Simulation summary

TiTa3 in #123 by EAM (force field) -> average volume per atom 17.9 Å³ per atom
A15 V3Ga, (001) biaxial strain, ε = +3% by AM05 -> average volume per atom 13.7 Å³ per atom
LaAuAs in #156 by DFT-PBEsol -> average volume per atom 23.1 Å³ per atom
V2Pd5Pt in #139 by DFT-HSE06 (remark: not the ground state) -> average volume per atom 14.8 Å³ per atom
GaAl3As3Sb in #8, (100) biaxial strain, ε = -1% by GFN1-xTB (tight binding) -> average volume per atom 22.9 Å³ per atom
LiSrZnF6 in #149, (0001) biaxial strain, ε = +0.75% by MACE-MPA-0 (machine-learned potential) -> average volume per atom 14.3 Å³ per atom
BaIn2 in #74 by DFT-PBEsol -> average volume per atom 31.1 Å³ per atom
Ag4Al in #71 by EAM (force field) -> average volume per atom 16.9 Å³ per atom
Ba6SrMg2Ca3 in Imm2 by DFT-r2SCAN -> average volume per atom 47.9 Å³ per atom
Al5Sb3O3 in Pmm2 by SOGGA -> average volume per atom 22.3 Å³ per atom
C2Si3 in #8 by DFT-PBEsol -> average volume per atom 11.7 Å³ per atom
MgLi4P2 in #136 by DFT-PBEsol (remark: doubtful: two programs disagree under PBEsol) -> average volume per atom 14.6 Å³ per atom
In3AsS2Se4 in #8 by MACE-MPA-0+D3(BJ) (machine-learned potential) -> average volume per atom 23.3 Å³ per atom
Hf2ZrLiN in #123 by DFT-r2SCAN -> average volume per atom 17.5 Å³ per atom
Zr4PdAg in Cmmm by rMS-RPBEl -> average volume per atom 20.7 Å³ per atom
stannite Cu2CdSnS4 in #121, uniaxially strained by +2.4% along [001] by BEEF-vdW -> average volume per atom 22.5 Å³ per atom
27R-SiC, uniaxially strained by -1.5% along [1-100] by DFT-HSE06 -> average volume per atom 10.2 Å³ per atom [measured: unstrained SiC (27-layer polytype, R3m): volume 10.34 Å³/atom (diffraction)]
Ti3WC3N in #160 by PET-OMat-S (machine-learned potential) -> average volume per atom 10.1 Å³ per atom
Ca2IrInN in #123 by MACE-MPA-0 (machine-learned potential) -> average volume per atom 20.8 Å³ per atom
Ca5B3O9F in Cm, at 2 GPa by DFT-PBEsol -> average volume per atom 12.2 Å³ per atom [measured: Ca5B3O9F (Cm) at ambient pressure: volume 12.59 Å³/atom (diffraction)]
ordered Mg0.5Zn0.5O in #12, pressurized to 10 GPa by PET-MAD-S 1.6 (machine-learned potential) -> average volume per atom 9.0 Å³ per atom
LaYO2Se in #107 by TM -> average volume per atom 18.9 Å³ per atom
La2AuSi in Amm2 by DFT-r2SCAN -> average volume per atom 27.3 Å³ per atom
Cu2HgPbS2Se2 in Fmm2 by PET-OMAD-S (machine-learned potential) -> average volume per atom 23.2 Å³ per atom